First-principles data

tetragonal La2AsS in P4/mmm / GGA-PBEsol / formation energy: -1.91 eV/atom
trigonal SnGe4Pb in P3m1 / r²SCAN / density of states within about 0.2 eV of the Fermi level: 0.095 states/eV per atom
beta-arsenic(III) telluride in R-3m, +1.6% biaxial strain in the (0001) plane, other dimensions held / HISS / calculated band gap: 0.58 eV [experiment: unstrained As2Te3 (C2/m): band gap 1.0 eV (298 K)]
ScInN2 in Pmn21 / TPSSh / calculated smallest direct gap: 2.164 eV
monoclinic tricalcium tungstate in C2/m, -1.5% uniaxial strain along [100] / HSE06+BSE / binding energy of the lowest direct exciton: 1.148 eV / energy of the lowest bright exciton: 4.003 eV / refractive index at 589 nm with excitons: 2.178
cubic Ca2AuSb in Fm-3m / MS2 / formation energy: -0.87 eV/atom
AlNbO4 in P2/c, +2% biaxial strain in the (100) plane / GGA-PBEsol / volume: 10.2 Å³/atom
monoclinic NaLiH4O2BrI in Pm, at 2 GPa / r²SCAN / lowest optical phonon at the zone centre (negative if imaginary): 55.70 cm⁻¹ / mean electronic relative permittivity: 2.883 / long-wavelength refractive index (mean over directions): 1.698
AuAlS2 in R-3m / r²SCAN / hole mass (harmonic mean over directions): 0.624 m_e
cubic ordered Mg0.25Hg0.75Se in P-43m / PET-OMAD-S (machine-learned potential) / transverse speed of sound in a polycrystal: 1.425 km/s / elastic Debye temperature: 157.4 K
orthorhombic BaMg2O3 in Immm / r²SCAN / bulk modulus: 119 GPa
rhombohedral Ga4C3 in R-3m, +1.6% biaxial strain in the (0001) plane, other dimensions held / GGA-PBEsol / lowest optical phonon at the zone centre (negative if imaginary): 91.91 cm⁻¹
trigonal CsTiO6I in P312 / MACE-MPA-0+D3(BJ) (machine-learned potential) / elastic constant C44: 8.07 GPa / Poisson's ratio (Hill average): 0.335 / longitudinal speed of sound in a polycrystal: 4.153 km/s / transverse speed of sound in a polycrystal: 2.068 km/s / elastic Debye temperature: 264.4 K
CaCu3 in R-3m / GGA-PBEsol / lowest optical phonon at the zone centre (negative if imaginary): 79.29 cm⁻¹ / resistivity from phonons at 300 K (in the basal plane): 6.276 μΩ cm / resistivity from phonons at 300 K (along c): 22.26 μΩ cm / electron-phonon coupling constant λ: 0.306 / electrons' mean free path at 300 K: 13.04 nm
Ga2AlBN4 in P3m1 / r2SCAN+SOC / electron effective mass: 0.30 m_e
orthorhombic MoPt2 in Immm / HSE / volume: 14.9 Å³/atom [experiment: volume 15.06 Å³/atom (diffraction)]
cubic IrCo7 in Fm-3m, on the lattice of IrRh7 / GGA-PBEsol / magnetic moment: 1.70 μB/atom
InSbTeSSe in Pm / r2SCAN+D3(BJ) / mean distance from S to its 4 nearest neighbours: 2.856 Å / mean distance from Te to its 4 nearest neighbours: 2.954 Å
rhombohedral ordered Sc0.625In0.375N in R-3m / PET-MAD-S 1.6 (machine-learned potential) / bulk modulus: 193 GPa
orthorhombic BeZn4Se3Te2 in Imm2 / r2SCAN+SOC / calculated band gap: 1.59 eV
GaBiSSe3 in P1 / GGA-PBEsol / electron effective mass: 0.33 m_e
SrMg2H6 in P-31m, -1.5% biaxial strain in the (11-20) plane / HISS / calculated band gap: 4.47 eV
V3Se2 in I4/mmm / rVV10 (remark: without LO-TO splitting) / highest zone-center phonon: 349 cm-1
tetragonal LiCuAl2S4 in I-4 / PET-MAD-S 1.6 (machine-learned potential) / bulk modulus: 64 GPa
Heusler GdPd2In, -1% biaxial strain in the (001) plane / optB88-vdW+U / density of states within about 0.2 eV of the Fermi level: 0.570 states/eV per atom / mean Fermi velocity: 6.302 10⁵ m/s / spin polarisation near the Fermi level: 3.32 % / largest spin moment on one atom: 6.913 μB / energy relative to the unstrained cell: 1.244 meV/atom / mean in-plane stress, positive in tension: -0.958 GPa
BiGaO3 in R3c / r²SCAN / bulk modulus: 123 GPa
triclinic LaLu3S4TeSe in P1 / HSE / formation energy: -2.13 eV/atom
alpha-ditantalum carbide in P-3m1 / HSE / volume: 13.7 Å³/atom [experiment: volume 13.77 Å³/atom (293 K, diffraction)]
cubic HfPdCuSn in F-43m / DFT-LDA / density of states within about 0.2 eV of the Fermi level: 0.324 states/eV per atom / mean Fermi velocity: 7.113 10⁵ m/s / shear modulus (Hill average): 39.63 GPa / Young's modulus (Hill average): 110.4 GPa / elastic constant C11: 190.4 GPa / elastic constant C12: 163.9 GPa
D1a WNi4, +1.2% uniaxial strain along [110] / GGA-PBEsol / lowest optical phonon at the zone centre (negative if imaginary): 179.8 cm⁻¹
tetragonal ordered AlAs0.8Sb0.2 in I-4m2 / PET-OMat-S (machine-learned potential) / formation energy: -0.40 eV/atom
monoclinic Mg2VO3 in C2/m / HSE / volume: 9.5 Å³/atom